Q: What does optB88-vdW give for CsAgBr2 (space group #129)?
A: The volume is 35.4 Å³ per atom.
When CsAgBr2 (Cmcm) is measured, the volume is 33.86 Å³/atom (diffraction).

Q: What does r²SCAN give for anti-ThCr2Si2-type Gd2BiO2 (+1% equibiaxial strain in (001))?
A: The volume is 21.1 Å³ per atom.

Task: estimate the r²SCAN result for Ni2MoGe2Si4 (space group #21).
Answer: volume 13.7 Å³ per atom

Task: estimate the rev-vdW-DF2 result for Mo2Pt2Se7Te (space group P3m1).
Answer: volume 21.8 Å³ per atom

Task: estimate the GGA-PBEsol result for CuAlF4 (space group #215) (4 GPa).
Answer: volume 12.9 Å³ per atom

Q: What does r²SCAN give for Ta2Cr (space group #139) (+0.5% [110] uniaxial strain)?
A: The volume is 15.8 Å³ per atom.

Task: estimate the r²SCAN result for GdY2Zn6Al6 (space group #69).
Answer: volume 18.2 Å³ per atom

Q: What does MACE-MPA-0 (machine-learned potential) give for CuAlS2 (copper aluminum sulfide) (space group #160)?
A: The volume is 19.6 Å³ per atom.
When CuAlS2 (I-42d) is measured, the volume is 18.57 Å³/atom (diffraction).

Q: What does rVV10 give for C4H8N3O4P (space group #1) (1.5 GPa)?
A: The volume is 8.8 Å³ per atom.
When C4H8N3O4P (P1) at ambient pressure is measured, the volume is 9.61 Å³/atom (293 K, diffraction).

Q: What does GGA-PBEsol give for ErAlH6 (space group #166)?
A: The volume is 8.0 Å³ per atom.

Task: estimate the r²SCAN+rVV10 result for Mn3NP (space group #63) (spin polarisation off).
Answer: volume 9.7 Å³ per atom

Task: estimate the GGA-PBEsol result for CsRbK2Pt2Te4 (space group #5) (+1% equibiaxial strain in (010)).
Answer: volume 34.4 Å³ per atom